According to BLYP, Sr₂CuO₂F₂ [I4/mmm] has a density of states N(E) averaged over approximately EF ± 0.2 eV of 0.103 states/eV per atom.
At the TASK level, Mg2ZnSeTe2 [I-4m2] shows an average electron effective mass of 0.23 m0.
According to PET-OMAD-S (machine-learned potential), Al3BP3Sb [P3m1] has an elastic stiffness c44 of 15.56 GPa, a Voigt-Reuss-Hill Poisson ratio ν_VRH of 0.366, a Vickers hardness (empirical model) of 3.532 GPa, a polycrystalline longitudinal elastic wave velocity vl of 5.861 km/s, an aggregate shear-wave velocity VS of 2.697 km/s and a ΘD (elastic) of 334.6 K.
According to rev-vdW-DF2, intermetallic NbRu₂RhAl₂ [P2/m] has an average volume per atom of 14.4 Å^3/atom.
At the hybrid DFT (HSE06) level, Hf2Zr4B3C [C2] shows a density of states N(E) averaged over approximately EF ± 0.2 eV of 0.368 states/eV per atom.
At the r2SCAN+rVV10 level, ordered In₀.₂₅Ga₀.₇₅As₀.₇₅P₀.₂₅ [Pm] shows an average volume per atom of 23.2 Å^3/atom.
At the PET-MAD-S 1.6+D3(BJ) (machine-learned potential) level, YClBr2 [C2/m] shows a Voigt–Reuss–Hill shear modulus of 5.92 GPa, a Young's modulus (Voigt–Reuss–Hill average) of 14.88 GPa and a Voigt-Reuss-Hill Poisson ratio ν_VRH of 0.257.
According to DFT (LDA), In₂ZnGeN₄ [I4̄] has an average volume per atom of 12.9 Å^3/atom.
According to SG4, ZrPS [P4/nmm] has a density of states N(E) averaged over approximately EF ± 0.2 eV of 0.324 states/eV per atom.
At the hybrid DFT (HSE06) level, chalcopyrite CuBSe₂ (-1.5% uniaxial deformation along [001]) shows an average volume per atom of 16.9 Å^3/atom.
According to hybrid DFT (HSE06), silver mercury gallium telluride (AgHg₂GaTe₄) [I4̄2m] has a computed lowest direct band-gap energy E_dir of 0.555 eV.
According to DFT (r2SCAN), KNiF₂Cl₂ [P4/mmm] has an average volume per atom of 18.5 Å^3/atom.
According to GFN1-xTB (tight binding), niobium [Fddd] (+1.5% (010) biaxial strain, out-of-plane dimension fixed) (remark: doubtful: it relaxed to a cell whose proportions differ from the given one's by over 8%) has an E(ε) − E(0) of 7.015 meV/atom and an average in-plane normal stress (+ tensile, − compressive) of 3.219 GPa.
According to DFT (r2SCAN), ordered Hf₀.₅Ti₀.₅Te₂ [I4̄m2] has an average volume per atom of 30.6 Å^3/atom.
According to hybrid DFT (HSE06), Cr3Si-type Mo₃Sn (biaxial ε∥ = +1.6%, (110) plane) has a computed band gap of 0.00 eV.
According to r2SCAN+rVV10, intermetallic Fe₂Co₂PtNi [P4/mmm] has a magnetic moment per atom of 1.82 Bohr magnetons per atom.
According to PET-OMat-S (machine-learned potential), calcium lead molybdenum oxide (CaPb₂MoO₆) [C2/m] has a lowest zone-center optical phonon frequency (negative if imaginary) of 14.55 cm⁻¹.
According to rev-vdW-DF2, tetragonal hafnium oxide (biaxial ε∥ = +1.2%, (100) plane) has an E(ε) − E(0) of 2.411 meV/atom and an average in-plane normal stress (+ tensile, − compressive) of 3.334 GPa.
According to optB88-vdW, Ca2MnN2 [C2/m] (remark: doubtful: the gap is so narrow that the bands may be crossed or inverted) has a computed band gap of 0.07 eV.
At the DFT (r2SCAN) level, yttrium tin telluride (Y₂SnTe₄) [C2/m] shows an average volume per atom of 35.9 Å^3/atom.
According to DFT-PBEsol, Ti₃Pt₃GeSi₂ [Imm2] (remark: doubtful) has an average electron effective mass of 0.52 m0.
At the PET-MAD-S 1.6 (machine-learned potential) level, ZrRhPt [P63/mmc] shows a formation energy per atom of -0.98 eV/atom.
At the hybrid DFT (HSE06) level, CdZnSe2 [Pmc21] shows a computed band gap of 1.88 eV. Experimentally, CdZnSe2 (alloy, F-43m) has a band gap of 2.1 eV (experimental value quoted from Adachi's 2009 compilation).
According to DFT (r2SCAN), beta-cristobalite SiO2 [I-42d] (+3% biaxial strain in the (100) plane) has a c of 7.545 Å, a theoretical density of 2.061 g/cm^3, an average nearest-neighbour interatomic distance of 1.614 Å, a shortest Si–neighbor distance in the first coordination shell of 1.612 Å and a maximum distance from Si to its first-shell neighbors of 1.617 Å. Experiment gives unstrained SiO2 (amorphous) a density of 2.27 g/cm³ (300 K). Experiment gives unstrained SiO2 (β-cristobalite, I-42d) a = 5.07, c = 7.17 Å.